Q: What does HSE06 hybrid DFT give for monoclinic AlSb₇O₁₉ (C2, No. 5)?
A: The calculated E_gap is 2.58 eV.

Task: estimate the HSE06 hybrid DFT result for triclinic Rb₃As₄OCl₆F₇ (P1, No. 1).
Answer: calculated E_gap 5.05 eV

Q: What does HSE06 hybrid DFT give for orthorhombic LiGaSb₄ (F222, No. 22)?
A: The calculated E_gap is 0.72 eV.

Task: estimate the r2SCAN meta-GGA result for ZnPbP8 (P4/nmm).
Answer: calculated E_gap 0.30 eV

Task: estimate the HSE06 hybrid DFT result for rhombohedral Tl₃IO₆ (R3, No. 146).
Answer: calculated E_gap 2.80 eV

Task: estimate the HSE06 hybrid DFT result for α-calcium silicon nitride.
Answer: calculated E_gap 4.83 eV
In the lab, CaSiN2 (Pbca) shows an optical gap of 4.16 eV (orthorhombic, powder, diffuse reflection spectrum).

Q: What does HSE06 hybrid DFT give for GaSe (R-3m)?
A: The calculated E_gap is 2.57 eV.
As measured, GaSe (P-6m2) has a band gap of 2.0 eV (300 K).

Q: What does G0W0 with spin-orbit coupling give for cubic lead(II) fluoride (Fm-3m, No. 225)?
A: The calculated E_gap is 6.73 eV.
Experimentally, it has a band gap of 5.0 eV (cubic).

Task: estimate the r2SCAN meta-GGA result for hexagonal Y₂InGa₃O₉ (P6₃cm, No. 185).
Answer: calculated E_gap 3.17 eV

Task: estimate the HSE06 hybrid DFT result for tetragonal CsInO₂ (I-42d, No. 122).
Answer: calculated E_gap 3.41 eV

Task: estimate the r2SCAN meta-GGA result for trigonal Th₃N₂ (P-3m1, No. 164).
Answer: calculated E_gap 0.00 eV

Task: estimate the HSE06 hybrid DFT result for trigonal YAgSnSe₃ (P3m1, No. 156).
Answer: calculated E_gap 1.52 eV

Q: What does HSE06 hybrid DFT give for rhombohedral Na₄CaP₁₄ (R-3, No. 148)?
A: The calculated E_gap is 2.49 eV.

Q: What does HSE06 hybrid DFT give for rhombohedral KMgBr₃ (R-3, No. 148)?
A: The calculated E_gap is 5.56 eV.

Task: estimate the HSE06 hybrid DFT result for CoAl3O6 (R3).
Answer: calculated E_gap 4.77 eV

Task: estimate the optB86b-vdW result for Y2SnTe7 (I4/mmm).
Answer: calculated E_gap 0.00 eV

Q: What does HSE06 hybrid DFT give for orthorhombic PtSi₂O₅ (Pnma, No. 62)?
A: The calculated E_gap is 3.65 eV.

Task: estimate the DD-r2SCANH with spin-orbit coupling result for monoclinic BiGaO₃ (Cm, No. 8).
Answer: calculated E_gap 3.64 eV

Task: estimate the HSE06 hybrid DFT result for orthorhombic NaSbTeO₆ (Pnn2, No. 34).
Answer: calculated E_gap 3.51 eV

Task: estimate the HSE06 hybrid DFT result for Na16In4SiTe12 (I23).
Answer: calculated E_gap 2.02 eV

Q: What does r2SCAN meta-GGA give for monoclinic Ag₂MgSnO₄ (C2/m, No. 12)?
A: The calculated E_gap is 1.13 eV.

Q: What does r2SCAN meta-GGA give for Y2S3 (C2/m)?
A: The calculated E_gap is 1.67 eV.
Experimentally, Y2S3 (monoclinic, P21/m) has a band gap of 2.58 eV.

Q: What does r2SCAN meta-GGA give for orthorhombic ruthenium disulfide (Pnnm, No. 58)?
A: The calculated E_gap is 0.97 eV.
Measurements on RuS2 (Pa-3) find a band gap of 1.4 eV.

Task: estimate the r2SCAN meta-GGA result for trigonal Ba₉La₂Ti₁₂O₃₆ (P3m1, No. 156).
Answer: calculated E_gap 2.74 eV

Task: estimate the PBE0 result for calcite LuBO3 (R-3c).
Answer: calculated E_gap 7.65 eV

Task: estimate the HSE06 hybrid DFT result for orthorhombic BaPbTi₂O₆ (Amm2, No. 38).
Answer: calculated E_gap 3.69 eV

Q: What does r2SCAN+rVV10 give for Ba3P (R-3m)?
A: The calculated E_gap is 0.00 eV.

Q: What does HSE06 hybrid DFT give for rhombohedral CdInSbTe (R3m, No. 160)?
A: The calculated E_gap is 0.82 eV.

Q: What does DD-r2SCANH with spin-orbit coupling give for delafossite copper scandium oxide (R-3m, No. 166)?
A: The calculated E_gap is 3.96 eV.
When CuScO2 (R-3m) is measured, the optical gap is 3.88 eV (3-layer polytype, powder, UV-vis absorption spectra).

Q: What does HSE06 hybrid DFT give for monoclinic SrMn₃O₄ (P2/m, No. 10)?
A: The calculated E_gap is 2.16 eV.

Q: What does DD-RSH-CAM with spin-orbit coupling give for SrSnV2WO11 (Cc)?
A: The calculated E_gap is 6.03 eV.

Q: What does DFT (PBEsol) give for tetragonal Nb₅CoAl₂ (I4/mcm, No. 140)?
A: The calculated E_gap is 0.00 eV.